Computed values

* MgCd2HgSe4 (magnesium cadmium mercury selenide) (No. 156): PBEsol volume 28 Å³ per atom
* Sc4PbAsTe2 (No. 10): PBEsol lowest optical phonon at the zone centre (negative if imaginary) 64.97 cm⁻¹
* La4CoBi2 (I4/mmm): SevenNet-l3i5 (machine-learned potential) (remark: without LO-TO splitting) highest zone-center phonon frequency 140 cm⁻¹
* intermetallic Co2Ir3Al4 (No. 47), FM configuration: AM05 volume 16 Å³ per atom
* PrAuO3 (praseodymium gold oxide) (No. 167), using the PrCuO3 cell parameters: PBEsol net magnetic moment 0.4 μB per atom
* Zr5Te4 (zirconium telluride) (No. 87): PBEsol density of states within about 0.2 eV of the Fermi level 0.602 states/eV per atom
* Ac2SH4 (No. 166): r²SCAN bulk modulus 68 GPa
* C12H10Cl2HgN2O4 (P-1), -4.5% biaxial strain in the (001) plane: rVV10 volume 10 Å³ per atom [experiment: unstrained C12H10Cl2HgN2O4 (P-1): volume 11.63 Å³/atom (298 K, diffraction)]